Computed values

Rb2MoF6 [P-3m1], on the lattice of Cs2MoF6 | LDA | density of states within about 0.2 eV of the Fermi level 0.872 states/eV per atom | spin polarisation near the Fermi level 100 % | largest spin moment on one atom 1.596 μB
U2Pd2Sn [P4/mbm] | LDA | density of states within about 0.2 eV of the Fermi level 3.225 states/eV per atom | spin polarisation near the Fermi level 74.14 % | largest spin moment on one atom 1.860 μB; vs observed: ordered moment 1.89 μB (for U)
MnNiZn2 [I4/mmm], 3 GPa | HSE06 (remark: doubtful: it relaxed to a cell whose proportions differ from the given one's by over 8%) | density of states within about 0.2 eV of the Fermi level 0.234 states/eV per atom | spin polarisation near the Fermi level 3.55 % | largest spin moment on one atom 4.266 μB
Mg7Sn [Fm-3m], biaxial ε_∥ = +1%, (001) plane | SOGGA11 | density of states within about 0.2 eV of the Fermi level 0.418 states/eV per atom | energy relative to the unstrained cell 0.866 meV/atom | mean in-plane stress, positive in tension 0.544 GPa